Q: What does LDA give for U2RhIn8 [P4/mmm] (remark: not the ground state)?
A: The density of states within about 0.4 eV of the Fermi energy is 1.521 states/eV per atom, the spin polarization around the Fermi energy is 58.46 % and the highest spin magnetic moment among all atomic sites is 2.097 μ_B.
In the lab, U2RhIn8 (P4/mmm) shows an ordered moment of 1.7 μB (single crystal, for U, single-crystal neutron diffraction).

Task: estimate the optB88-vdW result for Sc3P2Bi [P63/mmc] (remark: doubtful: the average over energy may be far from the value at the Fermi level itself, and can even change the other way).
Answer: density of states within about 0.4 eV of the Fermi energy 0.400 states/eV per atom

Task: estimate the LDA result for In4SnSe8 [R3m] (uniaxially strained by +3% along [1-100], zero transverse strain).
Answer: density of states within about 0.4 eV of the Fermi energy 0.408 states/eV per atom

Q: What does rev-vdW-DF2 give for Sr2NiO2Br2 [I4/mmm] (AFM, alternating (001) planes)?
A: The density of states within about 0.4 eV of the Fermi energy is 0.460 states/eV per atom, the highest spin magnetic moment among all atomic sites is 0.354 μ_B and the energy with respect to the ferromagnetically initialized state is 5.75 meV per Ni atom.

Q: What does PBEsol give for Ag2GeSSe2 [Cmc2_1] (+2.4% biaxial strain parallel to (001), zero out-of-plane strain)?
A: The density of states within about 0.4 eV of the Fermi energy is 0.161 states/eV per atom, the total energy per atom referenced to zero strain is 9.610 meV atom⁻¹ and the average in-plane stress (tensile positive) is 2.671 GPa.

Task: estimate the SCAN+rVV10 result for ZnHgAs2P2 [C2] (C2 chemical order, 83% hetero-pairs).
Answer: density of states within about 0.4 eV of the Fermi energy 0.064 states/eV per atom

Q: What does LDA give for MoCoSi [Pnma]?
A: The density of states within about 0.4 eV of the Fermi energy is 0.840 states/eV per atom.

Q: What does rSCAN give for Ni7Ge2Si2 [P3m1]?
A: The density of states within about 0.4 eV of the Fermi energy is 0.501 states/eV per atom.

Q: What does LDA give for Mg8Pt4Pd2ZnAu [P2/m]?
A: The density of states within about 0.4 eV of the Fermi energy is 0.345 states/eV per atom.

Task: estimate the HSE12s result for Hf9Ni11 [I4/m] (under 6 GPa pressure).
Answer: density of states within about 0.4 eV of the Fermi energy 0.453 states/eV per atom

Q: What does PBEsol give for HfZrCr6N8 [Fmmm] (remark: not the ground state)?
A: The density of states within about 0.4 eV of the Fermi energy is 0.629 states/eV per atom, the spin polarization around the Fermi energy is 51.53 % and the highest spin magnetic moment among all atomic sites is 2.528 μ_B.

Q: What does r2SCAN give for MnFe9CoPt [I4/mmm] (I4/mmm chemical order, 0% hetero-pairs)?
A: The density of states within about 0.4 eV of the Fermi energy is 0.559 states/eV per atom, the spin polarization around the Fermi energy is -52.28 %, the highest spin magnetic moment among all atomic sites is 3.342 μ_B and the relative energy vs. P4mm ordering is -9.683 meV atom⁻¹.

Task: estimate the HSE06 result for SrMnNiGe2 [C2].
Answer: density of states within about 0.4 eV of the Fermi energy 0.364 states/eV per atom, spin polarization around the Fermi energy 10.26 % and highest spin magnetic moment among all atomic sites 3.846 μ_B

Task: estimate the r2SCAN result for GeSi3C3Sn [P3m1] (-3% uniaxial strain along [0001]).
Answer: density of states within about 0.4 eV of the Fermi energy 0.099 states/eV per atom and uniaxial stress σ (positive in tension) -10.99 GPa

Task: estimate the r2SCAN result for TaNi3AlGa [Pmm2].
Answer: density of states within about 0.4 eV of the Fermi energy 0.649 states/eV per atom and relative energy vs. Pmmm ordering 0.781 meV atom⁻¹

Task: estimate the r2SCAN result for V9Cr4 [R-3m] (lattice fixed to that of V9W4) (remark: doubtful).
Answer: density of states within about 0.4 eV of the Fermi energy 0.854 states/eV per atom, spin polarization around the Fermi energy 20.67 % and highest spin magnetic moment among all atomic sites 3.148 μ_B

Q: What does LDA+SOC give for Ta4Ru2NiAl9 [P4mm] (-4.5% biaxial strain in the (001) plane)?
A: The density of states within about 0.4 eV of the Fermi energy is 0.596 states/eV per atom.

Task: estimate the AM05 result for LaFe4Al8 [I4/mmm] (biaxially strained by -1.5% in the (001) plane).
Answer: density of states within about 0.4 eV of the Fermi energy 0.633 states/eV per atom, spin polarization around the Fermi energy -32.13 % and highest spin magnetic moment among all atomic sites 1.475 μ_B

Q: What does r2SCAN give for Zr8V3CrIr4 [Pm-3m]?
A: The density of states within about 0.4 eV of the Fermi energy is 0.623 states/eV per atom, the spin polarization around the Fermi energy is -60.23 % and the highest spin magnetic moment among all atomic sites is 2.086 μ_B.

Q: What does r2SCAN+SOC give for Ru2In3Pb [Pmmm]?
A: The density of states within about 0.4 eV of the Fermi energy is 0.541 states/eV per atom and the relative energy vs. Fmmm ordering is 3.151 meV atom⁻¹.

Q: What does LDA give for Ni2Mo [P6_3/mmc] (remark: doubtful: the average over energy may be far from the value at the Fermi level itself, and can even change the other way)?
A: The density of states within about 0.4 eV of the Fermi energy is 1.415 states/eV per atom.

Q: What does optB88-vdW give for C24H12Cl4N4O2S8 [P-1] (under 0.5 GPa pressure)?
A: The density of states within about 0.4 eV of the Fermi energy is 0.077 states/eV per atom.

Q: What does HSE06 give for Au7In2Ga2 [C2/m] (biaxially strained by -0.5% in the (001) plane)?
A: The density of states within about 0.4 eV of the Fermi energy is 0.247 states/eV per atom, the total energy per atom referenced to zero strain is 0.416 meV atom⁻¹ and the average in-plane stress (tensile positive) is -0.554 GPa.

Q: What does r2SCAN give for Hg2Sn2AsSb3 [Fmm2]?
A: The density of states within about 0.4 eV of the Fermi energy is 0.156 states/eV per atom and the relative energy vs. C2 ordering is 15.49 meV atom⁻¹.